First-principles data

PBE predicts that the GST225(010) surface in Cm (6.0 Å slab) has a calculated direct band gap of 0.490 eV. In experiments on bulk Ge2Sb2Te5 (alloy, P-3m1), the optical gap is 0.5 eV (optical absorption edge). SCAN gives the ordered Ge0.5Si0.5O2(001) surface in P2_1/c (4.7 Å slab) a calculated direct band gap of 1.935 eV.